Computed values

Compound	Symmetry	Case	Theory	Remark	Volume [Å3/atom]	observed
cubic Zr-Pt-Pd compound Zr$_{6}$PtPd	Pm$\bar{3}$, cubic	-	HSE06	-	20.2	-
YTaO4	Cmc21	-	HSE06	-	13.2	YTaO4 (P2/c): volume 12.21 Å³/atom (diffraction)
Zr4In2AlGa	Cmmm	1 + 1 superlattice	PBEsol	-	20.0	-
hcp Ru	-	-	HSE06	-	13.2	volume 13.55 Å³/atom (diffraction)
CdSiN2	I-42d	-	HSE06	-	11.8	-
monoclinic ordered ReAl$_{0.5}$Ga$_{0.5}$Si	P2$_{1}$/m, monoclinic	m/n superlattice, m = 2, n = 2	BLYP	-	14.5	-
tetragonal iridium nickel aluminum carbide (Ir$_{2}$Ni$_{4}$Al$_{2}$C)	P4/mmm, tetragonal	-	SCAN+rVV10	-	11.4	-
hexagonal ordered In$_{0.5}$Al$_{0.5}$Sb	P6$_{3}$mc, hexagonal	-	SevenNet-0 (machine-learned potential)	-	31.0	-
cubic ordered Mg$_{0.75}$Zn$_{0.25}$S	P$\bar{4}$3m, cubic	-	r2SCAN	-	21.8	-
orthorhombic nickel silicide (Ni$_{4}$Si)	Cmmm, orthorhombic	-	r2SCAN	-	11.5	-
trigonal sodium copper manganese telluride (NaCuMnTe$_{2}$)	P3m1, trigonal	-	SevenNet-0 (machine-learned potential)	-	26.1	-
tetragonal potassium copper carbide (KCuC$_{2}$)	P4$_{2}$/mmc, tetragonal	-	PBEsol	-	22.2	volume 22.92 Å³/atom (diffraction)
tetragonal rubidium copper gold carbide (Rb$_{2}$CuAuC$_{4}$)	P4/mmm, tetragonal	m/n superlattice, m = 3, n = 3	PBEsol	-	25.1	-
monoclinic cobalt vanadium selenide (CoVSe$_{3}$)	P2$_{1}$/m, monoclinic	-	MACE-MPA-0 (machine-learned potential)	-	18.2	-
orthorhombic PbSSe	P2$_{1}$2$_{1}$2, orthorhombic	m/n superlattice, m = 2, n = 2	HSE06	-	30.2	-
rhombohedral In$_{2}$O$_{6}$SbSc	R3, rhombohedral	m/n superlattice, m = 2, n = 2	MACE-MPA-0 (machine-learned potential)	-	13.5	-
La4MgAgPb2	P4/mmm	1 + 1 superlattice	HSE06	-	30.7	-
cubic Hf-Pd-Ni-Zn compound HfPdNiZn	F$\bar{4}$3m, cubic	-	MACE-MPA-0 (machine-learned potential)	-	15.3	-
monoclinic ordered In$_{0.5}$Ga$_{0.25}$Al$_{0.25}$Sb$_{0.5}$As$_{0.5}$	Cm, monoclinic	m/n superlattice, m = 4, n = 4	PBEsol	-	28.5	-
Rb2K2ZnCdPbSn	Cm	2 + 2 superlattice	HSE06	-	40.1	-
Mg4NiPdAl2	P-3m1	2 + 2 superlattice	HSE06	-	17.4	-
monoclinic Ag-Pt-Cu compound AgPtCu$_{2}$	P2/c, monoclinic	m/n superlattice, m = 4, n = 4	PBEsol	-	13.8	-
CuSF	C2/m	-	HSE06+D3(BJ)	doubtful: it relaxed to a cell whose proportions differ from the given one's by over 8%	13.3	-
tetragonal ordered Si$_{0.5}$Ge$_{0.5}$O$_{2}$	I$\bar{4}$, tetragonal	m/n superlattice, m = 1, n = 1	PBEsol	-	15.5	-